First-principles data

We ran GFN1-xTB (tight binding) on SnGeC10 [P3m1] and found that its lowest q = 0 optical phonon frequency ν_opt (minus sign if imaginary) is 35.32 cm⁻¹. When PbWF6 [#148] is calculated with PET-OMat-S (machine-learned potential) (remark: doubtful: it relaxed to a cell whose proportions differ from the given one's by over 8%; without LO-TO splitting), the top zone-centre optical mode is 555 cm⁻¹. When Sr3Al [#123] is calculated with PET-OMat-S (machine-learned potential), the lowest q = 0 optical phonon frequency ν_opt (minus sign if imaginary) is 51.72 cm⁻¹. We ran r²SCAN on Bi2TeO6 [#41] and found that its m_e* is 0.49 m₀. When Mn2NiMoO6 [R3] is calculated with r²SCAN (remark: doubtful), the average volume per atom is 10.3 Å³/atom. Experiment gives C16H6Cl2N4 (P21/c) a volume of 11.69 Å³/atom (296 K, diffraction). When C16H6Cl2N4 [P21/c] is calculated with PET-MAD-S 1.6+D3(BJ) (machine-learned potential), the average volume per atom is 11.3 Å³/atom. We ran r²SCAN on Y2Sc2BiS3 [#65] and found that its average volume per atom is 21.9 Å³/atom. We ran PBEsol on In3BP4 [#166] (at 6 GPa) and found that its length of lattice vector a is 3.589 Å, its cell parameter along the c axis is 35.75 Å, its density is 5.984 g/cc and its mean nearest-neighbor separation is 2.487 Å. When Sn2In2Te5 [#164] is calculated with vdW-DF2, the average volume per atom is 37.2 Å³/atom. We ran HSE06 on Ni4SiGe [Pmn21] and found that its calculated band-gap energy is 0.00 eV. We ran PET-OMat-S (machine-learned potential) on Lu5IrIn4 [#123] and found that its compression modulus is 67 GPa. We ran HSE06 on Sr2Ni6Sn [#12] (uniaxial strain ε = -0.5% along [100]) and found that its DOS within ~0.2 eV of E_F is 0.293 states/eV per atom, its total energy per atom referenced to zero strain is 0.019 meV atom⁻¹ and its σ_uniaxial (tensile > 0) is -0.242 GPa. We ran HSE06+D3(BJ) on TaPt2S3Se3 [#156] (remark: doubtful: it includes the strain energy of another functional's geometry) and found that its ΔH_f is -0.63 eV per atom. We ran r²SCAN on ZnMn2SnO6 [#146] (ISPIN = 1) and found that its length of lattice vector a is 5.076 Å, its cell parameter along the c axis is 13.29 Å, its density is 6.550 g/cc and its mean nearest-neighbor separation is 1.940 Å. When Ba4CaTe5 [#166] ((0001) plane strained biaxially by -1.5%) is calculated with PBEsol, the total energy per atom referenced to zero strain is 2.839 meV atom⁻¹ and the mean in-plane stress σ_∥ (positive = tensile) is -0.750 GPa. We ran r²SCAN on PtCuAl6 [#123] (at 6 GPa) and found that its volume change is -4.524 %. We ran r²SCAN on Pb5SnSe6 [#164] and found that its ΔH_f is -0.63 eV per atom. We ran PBEsol on NbIr [P4/mmm] (-0.8% biaxial strain in the (100) plane) and found that its DOS within ~0.2 eV of E_F is 0.786 states/eV per atom, its average v_F is 6.349 10⁵ m/s, its total energy per atom referenced to zero strain is 3.628 meV atom⁻¹ and its mean in-plane stress σ_∥ (positive = tensile) is -4.497 GPa. We ran rev-vdW-DF2 on Pt3TeSSe4 [#156] and found that its 589 nm reflectivity is 58.77 %, its refractive index at 589 nm is 3.720, its 589 nm extinction coefficient is 3.717, its refractive index at 193 nm is 1.643 and its 193 nm extinction coefficient is 1.792. When La3Cu [#62] ((001) plane strained biaxially by +0.75%) is calculated with r²SCAN, the DOS within ~0.4 eV of E_F is 1.194 states/eV per atom, the total energy per atom referenced to zero strain is 0.513 meV atom⁻¹ and the mean in-plane stress σ_∥ (positive = tensile) is 0.418 GPa. When K2SnSeTe [#11] (uniaxial strain ε = +1.5% along [010]) is calculated with HSE06, the average volume per atom is 40.2 Å³/atom. We ran PET-MAD-S 1.6 (machine-learned potential) on RhGe [Pnma] (+2.25% shear strain between [010] and [001]) and found that its total energy per atom referenced to zero strain is 1.540 meV atom⁻¹ and its shearing stress (τ) is 1.492 GPa. We ran PBEsol on MgHg2STe2 [#8] and found that its isotropic shear modulus μ (Hill approximation) is 13.62 GPa, its isotropic Young's modulus in the Voigt–Reuss–Hill (VRH) scheme is 37.03 GPa, its Poisson's ratio ν_H in the Hill approximation is 0.359, its longitudinal wave velocity of the polycrystalline aggregate is 3.099 km s⁻¹, its S-wave velocity of the polycrystalline material is 1.453 km s⁻¹ and its Debye temperature Θ_D from the average sound velocity is 155.8 K. When La5Ag4Sn [#123] is calculated with PBEsol, the average volume per atom is 26.9 Å³/atom.